DFT results

Q: What does TASK give for Cd2Hf2Pt3 [Cm]?
A: The density of states within about 0.4 eV of the Fermi level is 0.385 states/eV per atom.

Task: estimate the PET-OMAD-S (machine-learned potential) result for Hf3N [R-3c].
Answer: lowest optical phonon at the zone centre (negative if imaginary) 91.16 cm⁻¹

Q: What does DFT (r2SCAN) give for the (001) surface plane of Cr2ZrS4 [C2/m] (film thickness 5.4 Å)?
A: The net magnetic moment is 0.57 μB/atom.

Q: What does HISS give for CuC4N2H4Cl2 [C2/m]?
A: The largest spin moment on one atom is 0.722 μB.

Q: What does HSEsol+SOC give for the (10-11) surface plane of Au2Sn3 [R-3c] (film thickness 8.8 Å)?
A: The calculated band gap is 0.00 eV.

Q: What does GFN1-xTB (tight binding) give for an I dopant on a Se site (ISe) (site 2 of 2) in ZrSe2 [P6_3/mmc] (1 out of 24) (remark: doubtful: it relaxed to a cell whose proportions differ from the given one's by over 8%)?
A: The calculated gap between filled and empty levels is 0.000 eV.

Task: estimate the hybrid DFT (HSE06) result for the (100) surface of zircon-type LuVO4 [I41/amd] (7.0 Å film).
Answer: calculated smallest direct gap 4.954 eV
In experiments on bulk LuVO4 (I41/amd), the band gap is 3.76 eV (optical absorption).

Q: What does EAM (force field) give for PdNi5 [P-6m2] (remark: without LO-TO splitting)?
A: The highest zone-center phonon frequency is 298 cm-1.

Q: What does DFT (PBEsol) give for Ag substituting for Zn in Pt2PdZn4 [I4/mmm] (1 in 16)?
A: The density of states within about 0.4 eV of the Fermi level is 0.285 states/eV per atom.

Task: estimate the DFT (r2SCAN) result for BaSr2FeSn2O9 [P-3m1] (remark: doubtful: the cell and its end members may not have kept one structure).
Answer: energy of mixing from Sr3FeSn2O9 and Ba3FeSn2O9 in the P-3m1 structure 1.715 meV/atom

Task: estimate the hybrid DFT (HSE06) result for a P dopant on a Se site (PSe) (site 2 of 3) in TiMoSe3Te [P3m1] (1 out of 12).
Answer: density of states within about 0.4 eV of the Fermi level 0.270 states/eV per atom

Q: What does DFT (PBEsol) give for a Ni dopant on a Mn site (NiMn) in Cu2InMnSe4 [I-42m] (1 out of 4)?
A: The substitution energy is 0.64 eV.

Q: What does SevenNet-l3i5 (machine-learned potential) give for the (101) surface of Co4PdAl5 [P4/mmm] (8.3 Å film)?
A: The surface energy is 2.08 J/m2.

Task: estimate the r2SCAN+D3(BJ)+SOC result for a neutral vacancy on the W sublattice (VW) (next to 3 Ta and 5 W) in TaW4Mo [P-3m1] (36-atom supercell, referenced to the pure elements) (remark: doubtful: it includes the strain energy of another functional's geometry).
Answer: formation energy 4.02 eV

Q: What does hybrid DFT (HSE06) give for ordered Cd0.25Hg0.75Te [R3m]?
A: The calculated smallest direct gap is 0.190 eV.

Q: What does DFT (PBEsol) give for Ti3CrCuTe8 [R3m]?
A: The volume is 25.2 Å³/atom.

Task: estimate the GAM result for As substituting for S (site 3 of 5) in Hf3S5Te [P3m1] (1 in 20) (remark: doubtful: it includes the strain energy of another functional's geometry).
Answer: substitution energy 2.52 eV

Task: estimate the optB88-vdW result for the (110) surface of CdHgS2 [I-42d] (4.1 Å film) (remark: doubtful: it includes the strain energy of another functional's geometry).
Answer: surface energy 0.40 J/m2

Task: estimate the DFT (LDA) result for the (11-20) surface plane of CsAgSnCl6 [P312] (film thickness 13.6 Å) (remark: doubtful: it includes the strain energy of another functional's geometry).
Answer: surface energy 0.29 J/m2

Q: What does r2SCAN+rVV10 give for neutral antisite Pd on the Ge sublattice (PdGe) (site 1 of 3) in La2Pd3TiGe4 [P-4m2] (30-atom supercell, referenced to the pure elements)?
A: The formation energy is 0.49 eV.

Task: estimate the MEAM (force field) result for Mn3Co [I4/mmm].
Answer: elastic constant C44 65.53 GPa, Poisson's ratio (Hill average) 0.364, longitudinal speed of sound in a polycrystal 5.272 km/s, transverse speed of sound in a polycrystal 2.437 km/s and elastic Debye temperature 358.0 K

Task: estimate the r2SCAN+D3(BJ)-ATM+SOC result for the (100) surface plane of InGa2P3 [C2] (film thickness 17.7 Å).
Answer: ionization energy 5.40 eV

Task: estimate the DFT (r2SCAN) result for ZrNi5As [P4/mmm].
Answer: density of states within about 0.4 eV of the Fermi level 0.417 states/eV per atom

Task: estimate the r2SCAN+SOC result for Sc8AlInSe2S4 [C2/m].
Answer: density of states within about 0.4 eV of the Fermi level 0.437 states/eV per atom

Task: estimate the DFT (PBEsol) result for the (11-20) surface of LiCaSn [P-6m2] (9.7 Å film).
Answer: density of states within about 0.2 eV of the Fermi level 0.360 states/eV per atom

Task: estimate the DFT (r2SCAN) result for the (100) surface plane of ZrFeNiSi2 [I-4m2] (film thickness 7.4 Å).
Answer: density of states within about 0.2 eV of the Fermi level 0.836 states/eV per atom

Q: What does EV93 give for an isolated sheet of PdSe6I2 [P-1] (number of layers: 2)?
A: The electron affinity is 4.13 eV.

Task: estimate the PET-MAD-S 1.6 (machine-learned potential) result for the (001) surface plane of NbGaF6 [Fm-3m] (film thickness 13.4 Å).
Answer: surface energy 0.04 J/m2

Q: What does DFT (PBEsol) give for the (100) surface plane of MnAgZn [P4/nmm] (film thickness 6.9 Å) (remark: doubtful)?
A: The density of states within about 0.2 eV of the Fermi level is 0.583 states/eV per atom, the spin polarisation near the Fermi level is -6.73 % and the largest spin moment on one atom is 3.188 μB.

Task: estimate the hybrid DFT (HSE06) result for the (100) surface of LaIrGeN [P4/nmm] (12.1 Å film).
Answer: work function 3.18 eV

Q: What does DFT (PBEsol) give for B20 RuSi?
A: The calculated widest gap near the Fermi level is 0.228 eV and the calculated gap between filled and empty levels is 0.228 eV.
In experiments on it, the band gap is 0.26 eV (electrical transport).

Q: What does hybrid DFT (HSE06) give for a neutral vacancy on the N sublattice (VN) (site 1 of 2) in ScInAlN3 [C2/c] (36 atoms/cell)?
A: The calculated widest gap near the Fermi level is 1.910 eV and the calculated gap between filled and empty levels is 0.000 eV.